Computed values

Formula; Symmetry; Case; measured; Theory; Remark; Result
Fe₅MoGe₂; P4̄m2; -; -; DFT-HSE06; -; atomic volume 13.7 Å3/atom
Sc₄Ga₃Si₅; Cm; -; -; PET-OMAD-S (machine-learned potential); -; "transverse acoustic velocity v_T in polycrystalline form 3.331 km s⁻¹; Debye temperature (elastic) 430.4 K"
MoCuAl; Fmmm; on the lattice of RuCuAl; -; HSEsol; -; calculated E_gap 0.00 eV
HfTi₂Mo; Immm; -; -; MACE-MPA-0 (machine-learned potential); -; atomic volume 18.0 Å3/atom
orthorhombic CuGeO₃; Pmma; -; -; r2SCAN+D3(BJ); "not the ground state; doubtful"; lowest optical phonon frequency at Γ (imaginary shown as negative) 54.98 cm⁻¹
Ga2ZnGeN4; I-4; -; Ga2ZnGeN4 (alloy, P63mc): band gap 3.02 eV; DFT-HSE06; -; calculated E_g (direct) 2.869 eV
BaLu₂Se₃; P3̄m1; -; -; optB88-vdW; -; bulk modulus B 65 GPa
TiO; P6̄2m; -2.4% biaxial strain in the (10-10) plane; -; GFN1-xTB (tight binding); -; lowest optical phonon frequency at Γ (imaginary shown as negative) 163.6 cm⁻¹
Mg₃Sn₂ZnO₆; Pm; -; -; rVV10; without LO-TO splitting; highest phonon wavenumber at q = 0 (without LO–TO splitting) 525 cm⁻¹
BaAsH; R3m; -; -; PBEsol on HSE06 bands+SOC; -; "one-third of the trace of the electron mobility tensor at room temperature 44.73 cm²/(V s); electron mobility perpendicular to the c axis at room temperature 41.61 cm²/(V s); c-axis electron mobility at room temperature 50.98 cm²/(V s); hole mobility at room temperature averaged over x, y and z 86.17 cm²/(V s); hole drift mobility μ_p (⊥ c, T = 300 K) 94.19 cm²/(V s); mobility of holes in the c direction at room temperature 70.14 cm²/(V s)"
Ba₂MgRh; R3m; -; -; DFT-HSE06; -; calculated E_gap 0.00 eV
Heusler FeCo2Ge; Fm-3m; -; -; DFT (LDA); -; lowest optical phonon frequency at Γ (imaginary shown as negative) 186.1 cm⁻¹
K₂ThSnSe₂S₂; P2/m; -; -; r2SCAN+D3(BJ)-ATM; -; "mean high-frequency relative permittivity 5.680; orientationally averaged refractive index in the long-wavelength limit 2.383"
NiCN₂; R3̄m; -1.5% biaxial strain in the (0001) plane; unstrained NiCN2 (P63/mmc): volume 9.98 Å³/atom (293 K, diffraction); MACE-MPA-0 (machine-learned potential); -; atomic volume 9.4 Å3/atom
Ba₂CaCdC₄O₁₂; Pm; -; -; RS-DDH; -; calculated E_g (direct) 7.382 eV
MgTi₅Al₂; Cmmm; -; -; DFT (LDA); -; calculated E_gap 0.00 eV
RuIrGeSi; Cmmm; -; -; PBEsol+DMFT; -; "largest long-lived d-shell local moment in the paramagnetic state 0.072 μB; instantaneous d-shell moment (maximum over sites) 1.435 μB; mass enhancement factor 1.064"
Ag2ZnSnS4; I-42m; +0.5% biaxial strain in the (001) plane; -; DFT-HSE06; -; atomic volume 23.3 Å3/atom
Ba₂MnTeO₆; Fm3̄m; -0.75% biaxial strain in the (001) plane; -; PBE0; "not the ground state; without LO-TO splitting"; highest phonon wavenumber at q = 0 (without LO–TO splitting) 725 cm⁻¹
MnSi₂; P6₄22; -; -; HISS; -; magnetic moment per atom 1.01 Bohr magnetons per atom
BeZn₃S₂Se₂; Amm2; -; -; r2SCAN+rVV10; -; electron band mass 0.22 m0
W₃Te₅Se; Cm; -; -; optB88-vdW; -; atomic volume 26.4 Å3/atom
RuSi; Immm; -; -; MACE-MPA-0 (machine-learned potential); -; atomic volume 13.2 Å3/atom
La₂AlPb; Amm2; -; -; DFT-r2SCAN; -; ΔH_f -0.63 eV/atom
AgCuMgSnTe4; I-4; +1% uniaxial strain along [001]; -; DFT-PBEsol; -; atomic volume 31.0 Å3/atom
V₂Rh₃; Immm; at 12 GPa; -; DFT-PBEsol; -; N(E) within ~0.2 eV of E_F 1.025 states/eV per atom
SrCaNI; P3̄m1; -; -; DFT-r2SCAN; -; electron band mass 0.70 m0
Pt2Mo-type VNi₂; -; +1.6% biaxial strain in the (010) plane, other dimensions held; -; HSE12s; -; "N(E) within ~0.2 eV of E_F 0.648 states/eV per atom; ⟨v_F⟩ 4.767 10⁵ m/s; E(ε) − E(0) 8.407 meV atom⁻¹; half-trace of the in-plane stress tensor (compression negative) 7.432 GPa"
Sc₆SiGeC₂; Fm3̄m; +1.6% biaxial strain in the (001) plane; -; DFT-PBEsol; without LO-TO splitting; highest phonon wavenumber at q = 0 (without LO–TO splitting) 603 cm⁻¹
Ag₂AsOF₅; Imm2; -; -; SevenNet-l3i5 (machine-learned potential); -; ΔH_f -1.51 eV/atom
cubic double perovskite Ba₂ErTaO₆; -; -; -; LDA+U; -; max. atomic spin moment m_s 2.937 μB
Na3Bi2SbTe6; C2/m; -; -; DFT-r2SCAN; doubtful; direction-averaged hole mass m_h (harmonic mean) 0.868 m0